Simulation summary

[DFT-PBEsol] CsRbMg2I6 in P-6m2: calculated smallest direct gap = 3.091 eV
[DFT-r2SCAN] MgSiN2 in P-6m2: calculated smallest direct gap = 0.915 eV [experiment: MgSiN2 (Pna21): smallest direct gap = 6.35 eV (film, optical transmittance)]
[DFT (LDA)] WMoS3Se in P3m1, +2.4% biaxial strain in the (0001) plane: calculated smallest direct gap = 1.284 eV
[DFT-PBE] GaAl2As3 in I-4m2, (001) biaxial strain, ε_∥ = +2%, ε_⊥ = 0: calculated smallest direct gap = 0.780 eV
[PBE0@PBE] Ag2TaNbO6 in P4/mmm: calculated smallest direct gap = 4.103 eV
[MS2] HfZr2SiO8 in C2/m: calculated smallest direct gap = 2.786 eV
[PW91] Sn3PtS7Se in R3m, +1% [0001] uniaxial strain: calculated smallest direct gap = 0.842 eV
[DFT-PBE] wurtzite MgTe in P63mc, +2% biaxial strain in the (11-20) plane, other dimensions held: calculated smallest direct gap = 2.161 eV [experiment: unstrained MgTe (β, wurtzite, P63mc): band gap = 3.49 eV (direct)]
[DFT-HSE06] Sc3Y2GaN6 in R3: calculated smallest direct gap = 3.192 eV
[DFT-r2SCAN] MgIn2HfO6 in P-3m1, +2.25% uniaxial strain along [11-20]: calculated smallest direct gap = 1.938 eV
[DFT-PBEsol] Ge2Sb2S5 in Cm, -0.8% [001] uniaxial strain (remark: doubtful: the gap is so narrow that the bands may be crossed or inverted): calculated smallest direct gap = 0.150 eV
[HSE06@PBE] YOI in P4/nmm, lattice fixed to that of LaOI: calculated smallest direct gap = 4.430 eV
[HSE06@PBE] H2PbAlO2F3 in P-1, (001) biaxial strain, ε_∥ = +2.4%, ε_⊥ = 0: calculated smallest direct gap = 6.051 eV
[PBE+rVV10L] AgBr in Fm-3m, lattice fixed to that of AgCl: calculated smallest direct gap = 2.953 eV [experiment: unstrained AgBr (phase not stated): smallest direct gap = 4.44 eV (4.2 K, exciton peak plus binding energy, optical absorption)]
[HSEsol] Cs2CuNbSe4 in Fddd: calculated smallest direct gap = 2.868 eV
[DFT-HSE06] RbH in Fm-3m, lattice fixed to that of CsH: calculated smallest direct gap = 3.591 eV [experiment: unstrained RbH (Fm-3m): optical gap = 4.91 eV (at an unstated temperature, by optical transmission)]